r2SCAN+rVV10 run on CO2 in R-3c finished: calculated smallest valence-to-conduction band gap at the same k-point = 7.382 eV
GW (G0W0@HSE06) run on orthorhombic In2Ga3AlAs6 in C222 finished: calculated smallest valence-to-conduction band gap at the same k-point = 1.311 eV
M06-2X run on chalcostibite CuSbS2 finished: calculated smallest valence-to-conduction band gap at the same k-point = 4.300 eV [measured: smallest direct gap = 1.6 eV (300 K, optical absorption)]
HSE06+D3 run on monoclinic Bi3SbSeTe5 in Pm, (001) biaxial strain, ε = +0.5% finished: calculated smallest valence-to-conduction band gap at the same k-point = 0.552 eV, strain energy per atom = 0.348 meV atom⁻¹, direction-averaged in-plane stress σip (positive for tension) = 0.353 GPa
DFT (r2SCAN) run on LiSc2BiO6 in R3, -2.25% biaxial strain in the (0001) plane finished: calculated smallest valence-to-conduction band gap at the same k-point = 2.895 eV
B3PW91 run on trigonal ordered Cd0.125Zn0.875S0.875Se0.125 in P3m1 finished: calculated smallest valence-to-conduction band gap at the same k-point = 2.165 eV, optical transition energy (median) = 7.537 eV
hybrid DFT (HSE06) run on CdZnSi2O6 in P3m1 finished: calculated smallest valence-to-conduction band gap at the same k-point = 1.671 eV, optical transition energy (median) = 10.85 eV
HSE06@PBE run on monoclinic YAlN2 in C2/m finished: calculated smallest valence-to-conduction band gap at the same k-point = 2.776 eV
hybrid DFT (HSE06) run on trigonal ordered GaAs0.5Sb0.5 in P3m1, at the lattice parameters of Ga2PSb finished: calculated smallest valence-to-conduction band gap at the same k-point = 0.166 eV [measured: unstrained GaAs0.5Sb0.5 (alloy, F-43m): band gap = 0.81 eV]
GW (G0W0@HSE06) run on trigonal SrGaSiH in P3m1, (10-10) biaxial strain, ε = +1.2% finished: calculated smallest valence-to-conduction band gap at the same k-point = 1.807 eV
hybrid DFT (HSE06) run on trigonal Bi2Se3 in P31c, (10-10) biaxial strain, ε = +2% finished: calculated smallest valence-to-conduction band gap at the same k-point = 1.480 eV [measured: unstrained Bi2Se3 (quintuple-layer structure, R-3m): band gap = 0.3 eV (ARPES)]
SCAN+rVV10 run on NaBaTiBiO6 in F-43m, -1% biaxial strain in the (001) plane finished: calculated smallest valence-to-conduction band gap at the same k-point = 1.287 eV
DFT (r2SCAN) run on monoclinic P2WO6 in C2/m finished: calculated smallest valence-to-conduction band gap at the same k-point = 2.232 eV
BLYP run on rutile-type NiF2 finished: calculated smallest valence-to-conduction band gap at the same k-point = 1.435 eV [measured: band gap = 9.0 eV]
r2SCAN+D4 run on CdI2-type SiS2 in P-3m1 finished: calculated smallest valence-to-conduction band gap at the same k-point = 2.342 eV
DFT (LDA) run on 2H-Si, applied [0001]–[1-100] shear of +0.75% finished: calculated smallest valence-to-conduction band gap at the same k-point = 0.999 eV [measured: unstrained Si (Fd-3m): smallest direct gap = 3.48 eV]